Q: What does DFT (LDA) give for CBr4N2S3 (space group Pna21) (under 2 GPa)?
A: The hole mass (harmonic mean over directions) is 2.292 m_e.

Q: What does DFT-PBEsol give for PbAl2S4 (space group I422)?
A: The hole mass (harmonic mean over directions) is 1.036 m_e.

Task: estimate the r²SCAN+rVV10 result for LiCdBr3 (space group C2/m).
Answer: hole mass (harmonic mean over directions) 1.065 m_e

Task: estimate the MS1 result for Ga3Al2P4As (space group R3m) (+1.5% isotropic strain within the (0001) plane).
Answer: hole mass (harmonic mean over directions) 0.253 m_e, energy relative to the unstrained cell 5.325 meV/atom and mean in-plane stress, positive in tension 2.669 GPa

Q: What does DFT-r2SCAN give for CaSe2O5 (space group C2/c)?
A: The hole mass (harmonic mean over directions) is 2.829 m_e.

Task: estimate the rev-vdW-DF2 result for Sb2S2Se (space group R3m).
Answer: hole mass (harmonic mean over directions) 0.882 m_e, shear modulus (Hill average) 24.11 GPa, Young's modulus (Hill average) 59.73 GPa, elastic constant C11 95.71 GPa and elastic constant C12 26.89 GPa

Task: estimate the DFT (LDA) result for HfTiO4 (space group P-421m) (-0.5% isotropic strain within the (001) plane).
Answer: hole mass (harmonic mean over directions) 2.209 m_e

Q: What does DFT-r2SCAN give for In3Al2B3P8 (space group P222) (+2% equibiaxial strain in (010), other strain components zero)?
A: The hole mass (harmonic mean over directions) is 0.258 m_e, the energy relative to the unstrained cell is 10.02 meV/atom and the mean in-plane stress, positive in tension is 4.228 GPa.

Task: estimate the vdW-DF-C09 result for AuCN (space group R3m).
Answer: hole mass (harmonic mean over directions) 1.078 m_e, elastic constant C11 30.27 GPa, elastic constant C12 9.81 GPa, elastic constant C13 18.02 GPa and elastic constant C33 756.9 GPa

Task: estimate the DFT-r2SCAN result for NaLaAg2Cl6 (space group R3) (under 6 GPa) (remark: doubtful).
Answer: hole mass (harmonic mean over directions) 1.165 m_e

Task: estimate the LAK result for tausonite (SrTiO3) (remark: doubtful).
Answer: hole mass (harmonic mean over directions) 1.193 m_e

Experiment gives unstrained K2MnS2 (orthorhombic K2MnS2 type, Ibam) an ordered moment of 2.279 μB (single crystal, for Mn, 4 K, single-crystal neutron diffraction).
Q: What does DFT-r2SCAN give for K2MnS2 (space group Ibam) (+1.5% uniaxial strain along [100], other dimensions held)?
A: The hole mass (harmonic mean over directions) is 1.145 m_e, the largest spin moment on one atom is 4.348 μB, the energy relative to the unstrained cell is 0.587 meV/atom and the uniaxial stress, positive in tension is 0.533 GPa.

Task: estimate the rVV10 result for C6H18N8O6S2 (space group P-1) (remark: doubtful: the cell isn't fully relaxed).
Answer: hole mass (harmonic mean over directions) 6.818 m_e

Task: estimate the BLYP result for Ba2Lu2S5 (space group Ima2).
Answer: hole mass (harmonic mean over directions) 0.478 m_e

Task: estimate the SOGGA11 result for BaLaNiSbO6 (space group Cm) (remark: doubtful).
Answer: hole mass (harmonic mean over directions) 4.014 m_e

Task: estimate the PBEsol+D3(BJ) result for K2BaCd2S4 (space group C2/m) (remark: doubtful).
Answer: hole mass (harmonic mean over directions) 1.147 m_e